DFT results

compound, symmetry, case, experiment, method, remark, result
Se1 Te1 Tl1 Y1, P-6m2, -, -, hybrid DFT (HSE06), -, volume per atom 32 Å3/atom
Br2 C1 Se4, Pna21, -1.5% axial strain in the [010] direction, unstrained Br2 C1 Se4 (Pna21): volume 26.82 Å³/atom (diffraction), r2SCAN+D3(BJ), doubtful: it relaxed to a cell whose proportions differ from the given one's by over 8%, volume per atom 27 Å3/atom
Al3 Fe2 Ni1, P4/mmm, -, -, DFT (LDA), -, total magnetic moment per atom 0.1 Bohr magnetons per atom
Nb2Co2GaBi, I-42d, -, -, MACE-MPA-0 (machine-learned potential), -, volume per atom 17 Å3/atom
Co1 Ni4, I4/mmm, -, -, DFT (LDA), -, DOS near EF (about ±0.2 eV) 1.301 states/eV per atom; DOS spin polarization near EF -73.50 %; maximum spin magnetic moment on a single atom 1.621 μ_B; orbital moment of the most magnetic element 0.077 μ_B
Ni1 Te5, Cmmm, -, -, DFT-PBEsol, -, volume per atom 28 Å3/atom
Au2 Bi1 Sc1 Se4, Amm2, -, -, DFT-PBEsol, -, median of the energy distribution of optical transitions 2.340 eV
F2 O6 P2 Te1, P-3, -, -, optPBE-vdW, -, volume per atom 15 Å3/atom
As2 B1 Ga1, R3m, -, -, vdW-DF-C09, -, volume per atom 18 Å3/atom
SnAsO4, I-4m2, -, -, DFT-PBEsol, -, volume per atom 13 Å3/atom
Br6 Cd1 Pb2, P-31m, -, -, rev-vdW-DF2, -, volume per atom 34 Å3/atom
Hf1 Mg1 Pt1 Zn1, F-43m, -, -, TM, -, DOS near EF (about ±0.4 eV) 0.395 states/eV per atom